CaCo₂Si₂ [I4/mmm], under biaxial strain of -1.2% in the (001) plane | r²SCAN | V/N: 14.6 A^3/atom
Cd₅ZnS₄Te₂ [Cm] | HSE | formation energy per atom: -0.71 eV per atom
Cs₃K₂LiSb₂ [R3̄m] | r²SCAN (remark: without LO-TO splitting) | highest optical phonon frequency at Γ: 455 cm⁻¹
LiICl₂ [P6₃/mmc] | SCAN+rVV10 | calculated bandgap: 0.84 eV
Zr₂Ag₂GaAl [P6̄m2] | MACE-MPA-0 (machine-learned potential) | elastic stiffness c44: 57.90 GPa | Voigt-Reuss-Hill Poisson ratio ν_VRH: 0.263 | longitudinal sound speed in the polycrystalline material: 4.915 km s⁻¹ | speed of sound (shear waves, polycrystal): 2.789 km s⁻¹ | Debye temperature derived from elastic moduli: 348.1 K
KH [P6₃/mmc] | r²SCAN | V/N: 22.4 A^3/atom [measured: KH (Fm-3m): volume = 23.15 Å³/atom (diffraction)]
VO₂ [Fm3̄m] | SCAN+rVV10 | V/N: 8.7 A^3/atom [measured: VO2 (P21/c): volume = 9.84 Å³/atom (diffraction)]
MgZn5Te6 [P3m1], -0.8% biaxial strain in the (10-10) plane | r²SCAN | lowest zone-center optical phonon frequency (negative if imaginary): 23.63 cm⁻¹ | ⟨ε∞⟩: 7.260 | direction-averaged n(0): 2.695
InGaAl₃N₅ [R3m] | GGA-PBEsol | formation energy per atom: -0.91 eV per atom
RuGe₂ [I4/mcm] | r2SCAN-L | calculated bandgap: 0.00 eV
KHI₂ [I4/mcm] | LDA | formation energy per atom: -1.07 eV per atom
SrHfIr₂Al [I4̄m2] | r²SCAN | ρ(300 K): 24.8 μΩ·cm
Sr3OS2 [P-3m1] | TM | calculated bandgap: 2.38 eV
InGaAlSb₂As [Cc] | r²SCAN | CBM effective mass: 0.05 m_e
K₂Li₂SnSe₄ [C2/m] | r²SCAN | formation energy per atom: -1.13 eV per atom
AgH4MoNO4 [I-4] | r2SCAN+D3(BJ) | V/N: 12.6 A^3/atom
YFe₂SiP [I4mm] | MACE-MPA-0 (machine-learned potential) (remark: without LO-TO splitting) | highest optical phonon frequency at Γ: 363 cm⁻¹
KBaTa2O6 [Fm-3m] | GGA-PBEsol | lowest zone-center optical phonon frequency (negative if imaginary): 126.1 cm⁻¹
Mo2Ge3 [I4/mmm] | HSE (remark: without LO-TO splitting) | highest optical phonon frequency at Γ: 249 cm⁻¹
AlGa₃S₂Se₄ [Cm] | PET-MAD-S 1.6 (machine-learned potential) | lowest zone-center optical phonon frequency (negative if imaginary): 58.82 cm⁻¹
MgPbAsP [I2₁2₁2₁] | GGA-PBEsol | V/N: 27.5 A^3/atom
K₃Sr₃P₂Sb [P6̄2m] | GGA-PBEsol | formation energy per atom: -0.57 eV per atom
L12 TiPd3 [Pm-3m] | LDA | lowest zone-center optical phonon frequency (negative if imaginary): 147.0 cm⁻¹
Ca4SrO5 [I4/m] | GGA-PBEsol | GH: 74.19 GPa | Young's modulus (Voigt–Reuss–Hill average): 181.8 GPa | elastic stiffness c11: 214.1 GPa | elastic stiffness c12: 61.11 GPa | elastic stiffness c13: 56.48 GPa